Calculated properties

Q: What does MACE-MPA-0 (machine-learned potential) give for MgAl2N2 (space group R-3m) (remark: without LO-TO splitting)?
A: The highest phonon wavenumber at q = 0 (without LO–TO splitting) is 634 cm-1.

Task: estimate the DFT-LDA result for Cd2STe (space group R3m) (remark: without LO-TO splitting).
Answer: highest phonon wavenumber at q = 0 (without LO–TO splitting) 266 cm-1

Task: estimate the DFT (PBEsol) result for ZnGa₃ (space group Pm-3m, #221) (on the lattice of Au3Zn) (remark: without LO-TO splitting).
Answer: highest phonon wavenumber at q = 0 (without LO–TO splitting) 176 cm-1

Task: estimate the r2SCAN meta-GGA result for tungsten(VI) oxide (space group Cmcm, #63) (remark: without LO-TO splitting).
Answer: highest phonon wavenumber at q = 0 (without LO–TO splitting) 1008 cm-1

Q: What does DFT (PBE) give for ordered MgS₀.₂₅Te₀.₇₅ (space group P-4m2, #115) (-0.75% biaxial strain in the (001) plane) (remark: without LO-TO splitting)?
A: The highest phonon wavenumber at q = 0 (without LO–TO splitting) is 310 cm-1.

Q: What does DFT-LDA give for cubic CsPbF3 (space group Pm-3m) (+2% biaxial strain in the (001) plane) (remark: without LO-TO splitting)?
A: The highest phonon wavenumber at q = 0 (without LO–TO splitting) is 259 cm-1.

Q: What does PET-OMat-S (machine-learned potential) give for InAg₂Ba (space group R-3m, #166) (remark: without LO-TO splitting)?
A: The highest phonon wavenumber at q = 0 (without LO–TO splitting) is 138 cm-1.

Q: What does DFT (PBE) give for B2 AgMg (space group Pm-3m, #221) (+3% biaxial strain in the (001) plane, other dimensions held) (remark: without LO-TO splitting)?
A: The highest phonon wavenumber at q = 0 (without LO–TO splitting) is 173 cm-1.

Task: estimate the DFT (PBEsol) result for ordered Sn₀.₅Ge₀.₅ (space group C2/m, #12) (+0.75% biaxial strain in the (001) plane) (remark: without LO-TO splitting).
Answer: highest phonon wavenumber at q = 0 (without LO–TO splitting) 161 cm-1

Q: What does MACE-MPA-0 (machine-learned potential) give for ordered AgTa₀.₅Nb₀.₅O₃ (space group R-3, #148) (remark: without LO-TO splitting)?
A: The highest phonon wavenumber at q = 0 (without LO–TO splitting) is 868 cm-1.

Experiment gives Si0.5Ge0.5 (diamond-type random alloy, Fd-3m) a highest zone-centre phonon of 490 cm⁻¹ (film, 300 K, Raman scattering).
Q: What does PET-OMAD-S (machine-learned potential) give for wurtzite SiGe (space group P63mc) (-1.2% uniaxial strain along [11-20]) (remark: without LO-TO splitting)?
A: The highest phonon wavenumber at q = 0 (without LO–TO splitting) is 403 cm-1.

In the lab, MgO (Fm-3m) shows a highest zone-centre phonon of 396.5 cm⁻¹ (rocksalt, single crystal, 295 K, infrared reflectance).
Q: What does DFT (PBEsol) give for magnesium oxide (remark: without LO-TO splitting)?
A: The highest phonon wavenumber at q = 0 (without LO–TO splitting) is 388 cm-1.

Q: What does DFT (PBE) give for SnMg₃O₄ (space group Cmmm, #65) (on the lattice of Mg3ZnO4) (remark: without LO-TO splitting)?
A: The highest phonon wavenumber at q = 0 (without LO–TO splitting) is 674 cm-1.

Q: What does revPBE+D3(BJ) give for ZnPbSe₂ (space group R-3m, #166) (-1.2% biaxial strain in the (0001) plane) (remark: without LO-TO splitting)?
A: The highest phonon wavenumber at q = 0 (without LO–TO splitting) is 171 cm-1.

Q: What does SevenNet-0 (machine-learned potential) give for ScYN₂ (space group C2/m, #12) (+1.6% uniaxial strain along [100]) (remark: without LO-TO splitting)?
A: The highest phonon wavenumber at q = 0 (without LO–TO splitting) is 611 cm-1.

Task: estimate the DFT (PBEsol) result for nickel monoboride (space group P6₃/mmc, #194) (+3% biaxial strain in the (0001) plane, other dimensions held) (remark: without LO-TO splitting).
Answer: highest phonon wavenumber at q = 0 (without LO–TO splitting) 1019 cm-1

Task: estimate the r2SCAN meta-GGA result for InSc₂YN₄ (space group P4mm, #99) (-2.25% biaxial strain in the (001) plane, other dimensions held) (remark: without LO-TO splitting).
Answer: highest phonon wavenumber at q = 0 (without LO–TO splitting) 628 cm-1

Task: estimate the DFT (PBE) result for ordered Cd₀.₅Hg₀.₅S (space group P3m1, #156) (+2% uniaxial strain along [0001], other dimensions held) (remark: without LO-TO splitting).
Answer: highest phonon wavenumber at q = 0 (without LO–TO splitting) 274 cm-1

Q: What does DFT (PBE) give for ZrCs₂F₄Br₂ (space group P4/mmm, #123) (remark: without LO-TO splitting)?
A: The highest phonon wavenumber at q = 0 (without LO–TO splitting) is 554 cm-1.

Task: estimate the EAM (force field) result for hexagonal close-packed nickel (remark: without LO-TO splitting).
Answer: highest phonon wavenumber at q = 0 (without LO–TO splitting) 331 cm-1

Q: What does MACE-MPA-0+D3(BJ) (machine-learned potential) give for KNaH2S2 (space group Pm) (remark: doubtful: it relaxed to a cell whose proportions differ from the given one's by over 8%; without LO-TO splitting)?
A: The highest phonon wavenumber at q = 0 (without LO–TO splitting) is 2660 cm-1.

Task: estimate the PET-MAD-S 1.6 (machine-learned potential) result for ordered Sn₀.₅Ge₀.₅O₂ (space group Cmmm, #65) (remark: without LO-TO splitting).
Answer: highest phonon wavenumber at q = 0 (without LO–TO splitting) 803 cm-1

Task: estimate the rigid-ion Morse (force field) result for ordered Mg₀.₅Zn₀.₅O (space group R-3m, #166) (+2.4% biaxial strain in the (0001) plane, other dimensions held) (remark: without LO-TO splitting).
Answer: highest phonon wavenumber at q = 0 (without LO–TO splitting) 666 cm-1

Q: What does DFT (PBEsol) give for B2 InPd (-1% uniaxial strain along [001]) (remark: without LO-TO splitting)?
A: The highest phonon wavenumber at q = 0 (without LO–TO splitting) is 146 cm-1.

Task: estimate the DFT (PBE) result for NiAs-type titanium monosulfide (+0.75% biaxial strain in the (0001) plane) (remark: without LO-TO splitting).
Answer: highest phonon wavenumber at q = 0 (without LO–TO splitting) 341 cm-1

When unstrained Zn (hcp, P63/mmc) is measured, the highest zone-centre phonon is 4.57 THz (80 K, Γ3+ mode).
Q: What does r2SCAN meta-GGA give for hexagonal close-packed zinc (+1% uniaxial strain along [0001]) (remark: without LO-TO splitting)?
A: The highest phonon wavenumber at q = 0 (without LO–TO splitting) is 140 cm-1.

Task: estimate the r2SCAN meta-GGA result for boron subphosphide (space group R-3m, #166) (at 6 GPa) (remark: without LO-TO splitting).
Answer: highest phonon wavenumber at q = 0 (without LO–TO splitting) 1100 cm-1

Q: What does DFT (PBE) give for RuNb (space group P-6m2, #187) (on the lattice of MoRu) (remark: without LO-TO splitting)?
A: The highest phonon wavenumber at q = 0 (without LO–TO splitting) is 232 cm-1.

Q: What does DFT-LDA give for LaScO3 (space group P3m1) (remark: without LO-TO splitting)?
A: The highest phonon wavenumber at q = 0 (without LO–TO splitting) is 591 cm-1.

Q: What does PET-OMat-S (machine-learned potential) give for ordered Hf₀.₅Zr₀.₅N (space group P4/mmm, #123) (remark: without LO-TO splitting)?
A: The highest phonon wavenumber at q = 0 (without LO–TO splitting) is 487 cm-1.

Q: What does DFT (PBEsol) give for ordered HgS₀.₅Te₀.₅ (space group P3m1, #156) (+0.5% biaxial strain in the (0001) plane) (remark: without LO-TO splitting)?
A: The highest phonon wavenumber at q = 0 (without LO–TO splitting) is 235 cm-1.

Task: estimate the MACE-MPA-0 (machine-learned potential) result for Pb4Ta2O9 (space group P-3m1) (remark: without LO-TO splitting).
Answer: highest phonon wavenumber at q = 0 (without LO–TO splitting) 793 cm-1